| Compound | Symmetry | System | Theory | Least direct gap by G0W0 from r2SCAN [eV] | Excess of the least direct gap over the band gap by G0W0 from r2SCAN [eV] | expt. |
|---|---|---|---|---|---|---|
| sodium indate | Fd-3m | start: r²SCAN | G0W0@r2SCAN | 4.25 | 0.04 | NaInO2 (R-3m): band gap 3.9 eV (powder) |
| K4MgZnO4 | Pban | - | G0W0@r2SCAN | 5.10 | 0.11 | - |
| tin difluoride | P4/nmm | start: r²SCAN | G0W0@r2SCAN | 6.06 | 0.97 | - |
| HfSeS2 | Pm | start: r²SCAN | G0W0@r2SCAN | 1.74 | 0.28 | - |
| Rb2MoO3(SeO3) | R3m | - | G0W0@r2SCAN | 5.27 | 0.37 | - |
| trisodium trithioarsenite | R3c | - | G0W0@r2SCAN | 4.01 | 0.12 | - |
| LuCdCI | P-3m1 | start: r²SCAN | G0W0@r2SCAN | 2.13 | 0.00 | - |
| chalcopyrite cadmium germanium diphosphide | I-42d | start: r²SCAN | G0W0@r2SCAN | 1.65 | 0.00 | band gap 1.8 eV (0 K) |
| Y2CBr2 | R-3m | start: r²SCAN | G0W0@r2SCAN | 1.83 | 0.01 | - |
| RbNaSe | P4/nmm | start: r²SCAN | G0W0@r2SCAN | 4.09 | 0.06 | - |
| thallium indium sulfide-III | - | start: r²SCAN | G0W0@r2SCAN | 2.21 | 1.10 | TlInS2 (monoclinic layered, C2/c): smallest direct gap 2.28 eV (300 K, optical measurements) |
| NaMgSb | P4/nmm | - | G0W0@r2SCAN | 2.23 | 0.10 | - |
| tin(II) oxide | Iba2 | start: r²SCAN | G0W0@r2SCAN | 3.39 | 0.94 | SnO (P4/nmm): smallest direct gap 2.27 eV |
| Rb2ScInF6 | Fm-3m | start: r²SCAN | G0W0@r2SCAN | 6.85 | 0.36 | - |
| Rb3GeS3 | C2/m | start: r²SCAN | G0W0@r2SCAN | 4.35 | 0.07 | - |
| Li2SrGeS4 | I-42m | - | G0W0@r2SCAN | 4.05 | 0.00 | band gap 3.75 eV (powder, optical absorption edge) |